DFT results

TiZrBa2O6 (No. 225) was studied in WC, where its energy of formation equals -3.3 eV per atom. Ru3NiPt2Al6 (Cmmm) was studied in MACE-MPA-0 (machine-learned potential) (remark: without LO-TO splitting), where its top optical phonon equals 374 cm⁻¹. wurtzite AlP (P63mc) was studied in DFT-LDA, where its volume equals 20 Å³ per atom. the Al5P3Sb2(100) surface (No. 119) (film thickness 8.1 Å) was studied in GGA-PBE, where its ionization potential equals 5.0 eV. Within GGA-PBEsol, the TaTiCN(11-20) surface (No. 160) (film thickness 9.2 Å) (remark: doubtful) is found to have a density of states within about 0.2 eV of the Fermi level of 0.307 states/eV per atom. Within r2SCAN+rVV10, a sheet of YCl (No. 166) (1-layer) (remark: doubtful: it includes the strain energy of another functional's geometry) is found to have an energy of formation of -1.7 eV per atom. the TiHfC2(110) surface (No. 123) (film thickness 4.5 Å) was studied in GGA-PBE (remark: doubtful: it includes the strain energy of another functional's geometry), where its surface energy equals 1.7 J/m². MoReS4 (Pm) was studied in PET-OMat-S (machine-learned potential) (remark: doubtful: it includes the strain energy of another functional's geometry), where its energy of formation equals -0.6 eV per atom. Within GGA-PBE, SiGe2C2 (No. 8) is found to have a density of 4.659 g/cm³, a mean distance to the nearest neighbour of 1.943 Å, a lattice constant a of 17.89 Å, a lattice constant b of 3.379 Å, a lattice constant c of 4.822 Å and a β of the conventional cell of 105.2 °. The (010) surface of In3P2Sb (Imm2) (12.9 Å film) was studied in AM05, where its electron affinity equals 3.8 eV. the SeS(001) surface (No. 123) (film thickness 8.2 Å) was studied in DFT-LDA, where its surface energy equals 0.3 J/m². The (11-20) surface of InGaAlP3 (P3m1) (7.9 Å film) was studied in HSE06@PBE, where its electron affinity equals 3.9 eV. Within PET-OMAD-S (machine-learned potential), B4N2AsP (No. 1) (remark: doubtful: it includes the strain energy of another functional's geometry) is found to have an energy of mixing from B2NP and B2NAs in the Cm structure of 5.850 meV/atom. TaSeTe (R3m) was studied in PBE+D3(BJ), where its density of states within about 0.2 eV of the Fermi level equals 0.814 states/eV per atom and its mean Fermi velocity equals 2.747 10⁵ m/s. fcc Ru was studied in EAM (force field), where its volume equals 14 Å³ per atom. As measured, Ru (P63/mmc) has a volume of 13.57 Å³/atom (diffraction). Substitutional germanium on the silicon site (Ge_Si) in 3C-SiC (1/16 substitution) was studied in PET-OMAD-S (machine-learned potential), where its substitution energy equals 1.4 eV.